| compound | symmetry | system | method | remark | result | measured |
|---|---|---|---|---|---|---|
| NiPtGeSi | Pmm2 | at 5 gigapascals | SevenNet-0 (machine-learned potential) | - | min. optical phonon freq. at Γ (imag. as negative) 106.3 1/cm | - |
| Nb₂Ta₂CN₃ | Amm2 | - | MACE-MPA-0 (machine-learned potential) | - | Hill-averaged shear modulus G_H 144.2 GPa; VRH-averaged elastic modulus E 380.7 GPa; ν_H 0.320; longitudinal wave velocity of the polycrystalline aggregate 6.949 km/s; transverse wave speed c_T in a polycrystalline solid 3.577 km/s; Θ_D (elastic) 535.0 K | - |
| Ga₄InP₂As₃ | R3m | - | r2SCAN | without LO-TO splitting | ω_max(Γ) 374 1/cm | - |
| MgO | Fm-3m | +0.8% uniaxial strain along [110] | r2SCAN | - | crystal density 3.583 g cm⁻³; avg. NN distance r_NN 2.097 angstrom; shortest bond length from O to its first coordination sphere 2.097 angstrom; maximum distance from O to its first-shell neighbors 2.110 angstrom; mean transverse normal strain -0.134 % | unstrained MgO (periclase, Fm-3m): density 3.58 g/cm³ (298 K) |
| AlInSrTe₄ | P4/nbm | - | r2SCAN | - | crystal density 4.902 g cm⁻³; avg. NN distance r_NN 2.795 angstrom; cell parameter a 8.430 angstrom; unit-cell edge length c 7.053 angstrom; average distance from the Sr site to its 8 nearest neighbors 3.515 angstrom | - |
| LaKTe₂ | R3m | - | PBEsol | - | E_form -1.42 eV/atom | - |
| TiCaN₂ | P4/nmm | at the lattice parameters of CaHfN₂ | r2SCAN | - | min. optical phonon freq. at Γ (imag. as negative) 33.76 1/cm | - |
| Ga₂In₃P₂Sb₃ | R3m | at the lattice parameters of In₃Al₂P₂Sb₃ | r2SCAN | doubtful: differences from other cells or methods may come from unequal k-meshes, smearings or other settings; without LO-TO splitting | ω_max(Γ) 346 1/cm | - |
| TaScBa₂O₆ | P4/mmm | - | SOGGA | doubtful | direction-averaged hole mass m_h (harmonic mean) 0.711 m_e | - |
| Al5Sn | Cmmm | - | SG4 | - | N(E) within ~0.2 eV of E_F 0.422 states/eV per atom | - |
| K2CdBr2Cl2 | C2/m | - | LDA | - | incompressibility 22 GPa | - |
| SnIn₂Hf | I-4m2 | - | HSE06 | - | Θ_D (elastic) 221.7 K | - |
| Zr₂SSeTe₂ | P3m1 | at 1.5 gigapascals | r2SCAN+D3(BJ) | without LO-TO splitting | ω_max(Γ) 296 1/cm | - |
| InSc₂Y₃N₆ | C2/m | [010] axis strained uniaxially by +2.4% | r2SCAN | without LO-TO splitting | ω_max(Γ) 610 1/cm | - |
| PtHgCl₆ | C2/m | [001] axis strained uniaxially by -1.5% | HSE06+D3 | - | min. optical phonon freq. at Γ (imag. as negative) 37.34 1/cm | - |
| Rb₂TeO₃ (rubidium tellurite) | P321 | ε_biax = +1.5% in the (0001) plane | r2SCAN+SOC | - | calculated band-gap energy 3.88 eV | - |
| Pd₂ZrSr | P4/mmm | - | PBEsol | doubtful | mean magnitude of the group velocity on the Fermi surface 4.038 10⁵ m/s | - |
| Mn₂BaSb₂ | I4/mmm | [100] axis strained uniaxially by +1% | MACE-MPA-0 (machine-learned potential) | not the ground state | min. optical phonon freq. at Γ (imag. as negative) 49.61 1/cm | - |
| YScTe | P4/nmm | - | MACE-MPA-0 (machine-learned potential) | - | c44 41.06 GPa; ν_H 0.291; longitudinal wave velocity of the polycrystalline aggregate 4.421 km/s; transverse wave speed c_T in a polycrystalline solid 2.401 km/s; Θ_D (elastic) 272.6 K | - |
| HgCd₂MgS₄ | Pm | [001] axis strained uniaxially by -2.4% | PBEsol | - | mean atomic volume 24.1 Å^3/atom | - |
| Pt₃YP | P4mm | ε_biax = -1% in the (001) plane | HSEsol | - | min. optical phonon freq. at Γ (imag. as negative) 83.41 1/cm | - |
| Al₅P₄As | I-4m2 | - | GFN1-xTB (tight binding) | without LO-TO splitting | ω_max(Γ) 424 1/cm | - |
| ZnCd₂MgTe₄ | Cm | - | MACE-MPA-0+D3(BJ) (machine-learned potential) | - | Hill-averaged shear modulus G_H 12.98 GPa; VRH-averaged elastic modulus E 35.28 GPa; maximum phonon frequency at Γ (simulation cell) 255.8 1/cm; mixing energy relative to Cd₃ZnTe₄ and Mg₃ZnTe₄ in the Cm structure 4.121 meV atom⁻¹; ν_H 0.358; longitudinal wave velocity of the polycrystalline aggregate 3.368 km/s | - |
| Ag₂ScNaCl₆ | R3 | ε_biax = +1.5% in the (0001) plane | PET-OMAD-S (machine-learned potential) | - | strain energy 1.489 meV atom⁻¹; average of the two in-plane principal stresses (tension taken as positive) 0.667 GPa | - |
| Na₅Ge₂ | R-3m | - | SevenNet-0 (machine-learned potential) | - | min. optical phonon freq. at Γ (imag. as negative) 42.78 1/cm | - |
| GaZr₂ | I4/mcm | - | PET-MAD-S 1.6 (machine-learned potential) | - | mean atomic volume 20.6 Å^3/atom | volume 20.39 Å³/atom (diffraction) |
| C₅Ge₂Si₃ | Imm2 | - | r2SCAN | - | mean atomic volume 12.4 Å^3/atom | - |
| CdFrCl₃ | Pm-3m | strained +2.25% in shear between [110] and [001] | r2SCAN+SOC | - | strain energy 0.751 meV atom⁻¹; τ_shear 0.363 GPa | - |
| MgZn2Te3 | C2221 | - | PBEsol | - | E_form -0.53 eV/atom | - |
| SnPt₄Ti₄Si₃ | I-42m | - | PET-OMAD-S (machine-learned potential) | - | min. optical phonon freq. at Γ (imag. as negative) 102.1 1/cm; isotropic average of the lattice thermal conductivity tensor at 300 K 18.64 W/mK; lattice contribution to the thermal conductivity normal to the c axis at 300 K 19.74 W/mK; c-axis component of the lattice thermal conductivity tensor at 300 K 16.45 W/mK; mean phonon thermal conductivity κ_ph at 300 K, excluding phonon-isotope scattering 19.08 W/mK | - |
| BC8 silicon | - | ε_biax = -3% in the (001) plane | GAM | - | mean atomic volume 17.1 Å^3/atom | unstrained Si (Ia-3): volume 18.26 Å³/atom (diffraction) |
| Ga₃CoLa | I4mm | - | r2SCAN | - | E_form -0.48 eV/atom | - |